Computed values

According to optB86b-vdW, NiAs-type molybdenum mononitride has a DOS within ~0.2 eV of EF of 0.831 states/eV per atom and a mean Fermi speed of 3.520 10⁵ m/s.
According to PBE, fluorite-type cobalt disilicide [Fm-3m] has a DOS within ~0.2 eV of EF of 0.339 states/eV per atom and a mean Fermi speed of 7.513 10⁵ m/s.
At the WC level, InMo3 [Fm-3m] shows a DOS within ~0.2 eV of EF of 0.808 states/eV per atom and a mean Fermi speed of 3.820 10⁵ m/s.
At the PBE level, TiZnGa2 [P4/mmm] (+1% strain applied along the [001] axis) shows a DOS within ~0.2 eV of EF of 0.306 states/eV per atom, a mean Fermi speed of 6.341 10⁵ m/s, an E(ε) − E(0) of 0.666 meV per atom and a stress along the uniaxial loading direction (positive for tension) of 1.744 GPa.
According to RPBE, Li2AlGa2As [P3m1] (-1.5% biaxial strain parallel to (10-10)) has a DOS within ~0.2 eV of EF of 0.187 states/eV per atom.
According to optB86b-vdW, W2CoPt [Pmm2] (P = 4 GPa) has a DOS within ~0.2 eV of EF of 0.574 states/eV per atom and a mean Fermi speed of 4.490 10⁵ m/s.
At the PBE level, LaZn2SnAs [P4/nmm] shows a DOS within ~0.2 eV of EF of 0.352 states/eV per atom.
At the r2SCAN+rVV10 level, Ni3Pd [R-3m] shows a DOS within ~0.2 eV of EF of 1.195 states/eV per atom, a mean Fermi speed of 3.129 10⁵ m/s, a spin polarization near the Fermi level of -73.72 % and a largest on-site spin moment of 0.828 Bohr magnetons.
At the LDA level, beta-iron monoselenide [P4/nmm] (remark: not the ground state; doubtful) shows a DOS within ~0.2 eV of EF of 0.707 states/eV per atom and a mean Fermi speed of 2.678 10⁵ m/s.
According to PBEsol, Cr2AlNbSe6 [R3] has a DOS within ~0.2 eV of EF of 0.319 states/eV per atom, a spin polarization near the Fermi level of -53.22 % and a largest on-site spin moment of 2.513 Bohr magnetons.
At the PBEsol level, HgAl5 [P-6m2] shows a DOS within ~0.2 eV of EF of 0.419 states/eV per atom.
At the PBEsol level, Cr3MnGaAl [P4mm] shows a DOS within ~0.2 eV of EF of 0.689 states/eV per atom.
At the PBE level, hcp elemental tantalum [P6_3/mmc] shows a DOS within ~0.2 eV of EF of 1.306 states/eV per atom and an energy relative to the body-centred cubic (bcc) structure of 275.3 meV per atom.
According to LDA, CoNiSnSi [P4mm] (-1.5% (001) biaxial strain, out-of-plane dimension fixed) (remark: doubtful) has a DOS within ~0.2 eV of EF of 0.510 states/eV per atom.
According to LDA (VWN), WHfCN [P4/mmm] (at the lattice parameters of TiHfCN) has a DOS within ~0.2 eV of EF of 0.483 states/eV per atom and a mean Fermi speed of 6.529 10⁵ m/s.
At the r2SCAN level, RuCoPtSi6 [Imm2] (+1% biaxial strain parallel to (100)) shows a DOS within ~0.2 eV of EF of 0.376 states/eV per atom.
According to PBE, TiW3 [P2/m] has a DOS within ~0.2 eV of EF of 0.854 states/eV per atom.
According to PBE+D3(BJ), TaMoS2Se2 [P-6m2] (+2.4% (0001) biaxial strain, out-of-plane dimension fixed) has a DOS within ~0.2 eV of EF of 0.454 states/eV per atom, an E(ε) − E(0) of 16.19 meV per atom and an average of the two in-plane principal stresses (tension taken as positive) of 5.345 GPa.
According to r2SCAN, MnSnBi [Fmmm] (-2.25% biaxial strain in the (010) plane, other dimensions held) has a DOS within ~0.2 eV of EF of 0.525 states/eV per atom, a spin polarization near the Fermi level of -27.24 % and a largest on-site spin moment of 3.548 Bohr magnetons.
At the PBE level, perovskite SrVO3 (-1.5% (110) biaxial strain, out-of-plane dimension fixed) shows a DOS within ~0.2 eV of EF of 0.328 states/eV per atom and an average of the two in-plane principal stresses (tension taken as positive) of -6.934 GPa.
At the PBE+D3 level, In2BiF [P4/nmm] (-0.8% biaxial strain parallel to (001)) shows a DOS within ~0.2 eV of EF of 0.259 states/eV per atom.
When unstrained Ni0.5Pt0.5 (alloy, Fm-3m) is measured, the ordered moment is 0.28 μB (for Ni, magnetic diffuse neutron scattering). At the revPBE level, NiPt [Pm-3m] (on the lattice of NiAl) shows a DOS within ~0.2 eV of EF of 1.573 states/eV per atom, a mean Fermi speed of 3.348 10⁵ m/s and a largest on-site spin moment of 0.000 Bohr magnetons.
At the PBE level, NbCrB7C [Pm] (at the lattice parameters of VCrB7C) shows a DOS within ~0.2 eV of EF of 0.107 states/eV per atom.
According to PBE, EuGe2-type barium silicide has a DOS within ~0.2 eV of EF of 0.334 states/eV per atom, a mean Fermi speed of 5.755 10⁵ m/s and a ΔE (vs. Pnma phase) of 18.35 meV per atom.
At the PW91 level, SrCd [Pm-3m] shows a DOS within ~0.2 eV of EF of 0.747 states/eV per atom and a mean Fermi speed of 5.562 10⁵ m/s.
According to PBEsol, Nb2CN [P3m1] has a DOS within ~0.2 eV of EF of 0.684 states/eV per atom.
At the SCAN level, TiMoSi2 [Pmmm] shows a DOS within ~0.2 eV of EF of 0.437 states/eV per atom and a mean Fermi speed of 5.625 10⁵ m/s.
According to r2SCAN, GaSn3 [Fm-3m] (at the lattice parameters of GaPb3) (remark: doubtful) has a DOS within ~0.2 eV of EF of 0.682 states/eV per atom and a mean Fermi speed of 9.097 10⁵ m/s.
According to PBE, Si4C3Ge [Cm] (uniaxial [100] strain of -4.5%, laterally clamped) has a DOS within ~0.2 eV of EF of 0.125 states/eV per atom, an E(ε) − E(0) of 28.45 meV per atom and a stress along the uniaxial loading direction (positive for tension) of -16.29 GPa.
According to LDA, LiAl [Fd-3m] (on the lattice of LiIn) has a DOS within ~0.2 eV of EF of 0.237 states/eV per atom and a mean Fermi speed of 5.795 10⁵ m/s.
At the LDA level, KSnO3 [P4mm] (remark: doubtful: the average over energy may be far from the value at the Fermi level itself, and can even change the other way) shows a DOS within ~0.2 eV of EF of 0.945 states/eV per atom.
According to r2SCAN, ZnMg3 [P6_3/mmc] has a DOS within ~0.2 eV of EF of 0.300 states/eV per atom.